Q: What does SOGGA give for Pb₂Na₂KCl₈ [No. 2] (remark: doubtful: the average over energy may be far from the value at the Fermi level itself, and can even change the other way)?
A: The mean density of states in a window of roughly ±0.4 eV centred on EF is 0.306 states/eV per atom.

Q: What does PET-OMAD-S (machine-learned potential) give for W₅Al [No. 12]?
A: The enthalpy of formation is 0.04 eV/atom.

Task: estimate the HSE06 result for NiAs-type ZrTe (remark: doubtful).
Answer: mean magnitude of the group velocity on the Fermi surface 4.463 10⁵ m/s

Task: estimate the vdW-DF2 result for RbNCO [R3m].
Answer: average volume per atom 23.2 Å³ per atom

Q: What does rev-vdW-DF2 give for PbO [No. 216]?
A: The computed lowest direct bandgap is 0.621 eV.
Measurements on PbO (P4/nmm) find a smallest direct gap of 2.84 eV (300 K, optical absorption).

Q: What does HSE12 give for PdIr₃Ce₂Si₄ [No. 115] (at 2.5 GPa)?
A: The net magnetization is 0.21 μ_B/atom.

Task: estimate the PBEsol result for WHfO₅ [No. 6] (+1% biaxial strain in the (001) plane) (remark: doubtful).
Answer: electron band mass 0.94 m_0

Task: estimate the r2SCAN result for Ni₇Pt₅ [No. 8] (remark: doubtful: it includes the strain energy of another functional's geometry).
Answer: enthalpy of formation -0.07 eV/atom

Task: estimate the MACE-MPA-0 (machine-learned potential) result for FeScO₃ [No. 167].
Answer: C11 202.3 GPa, C12 201.2 GPa, C13 53.88 GPa, C33 196.1 GPa and C44 58.36 GPa

Q: What does PBEsol give for TiCrCl₅ [No. 71]?
A: The enthalpy of formation is -1.20 eV/atom.

Task: estimate the HSE06 result for TiGaBr6 [R-3].
Answer: enthalpy of formation -1.03 eV/atom

Task: estimate the LDA (VWN) result for Co7Ag [Fm-3m] (on the lattice of Rh7Ag).
Answer: computed band-gap energy 0.00 eV

Task: estimate the TASK result for O₂IF [No. 9].
Answer: computed band-gap energy 4.16 eV

Q: What does r²SCAN+D3(BJ) give for C₁₃H₁₇F₂N₅O₂Pt [No. 2]?
A: The average volume per atom is 9.3 Å³ per atom.

Q: What does TASK give for SnPbS₂ [No. 38] (+2% biaxial strain in the (001) plane)?
A: The directionally averaged hole effective mass (harmonic mean) is 0.254 m_0.

Q: What does r2SCAN give for Mn4Fe3Pt [Fmmm] (on the lattice of Mn4Fe3Ni)?
A: The net magnetization is 1.69 μ_B/atom.